Simulation summary

HSE06@PBE run on magnesium cadmium zinc oxide Mg3CdZn2O6 (Cm) finished: computed maximum bandgap in the neighbourhood of the Fermi energy = 2.919 eV, computed HOMO-LUMO energy gap ΔEHL = 2.919 eV
DFT-PBE run on beta-disodium disulfide (remark: doubtful: it includes the strain energy of another functional's geometry) finished: formation enthalpy = -0.90 eV per atom [observed: formation enthalpy -398 kJ/mol for Na2S2 (powder, 298.15 K, experimental value quoted from the National Bureau of Standards tables)]
DFT-PBE run on Sc4HfZrO10 (Amm2) finished: effective mass of electrons = 2.28 m_e
DFT-PBE run on Ga2AlAs2P (I-4m2), neutral Ga vacancy, 30-atom cell finished: mean outward NN displacement Δr around the defect = -0.159 Å, largest atomic shift in the host crystal = 0.255 Å
DFT (r2SCAN) run on hafnium vanadium silicide HfVSi (P4/nmm), (100) facet, 9.1 Å thin film finished: average nearest-neighbour interatomic distance = 2.568 Å, geometric slab thickness excluding atomic radii = 7.386 Å, shortest nearest-neighbor distance = 2.488 Å
AM05 run on indium gallium antimonide In2GaSb3 (Imm2), (100) facet, 9.0 Å thin film finished: E_vac − E_CBM = 3.64 eV
DFT-PBE run on gallium(III) antimonide finished: V/N = 30.0 Å³ per atom
DFT (r2SCAN) run on Mg2Bi intermetallic (Amm2), (010) facet, 5.3 Å thin film finished: WF = 3.17 eV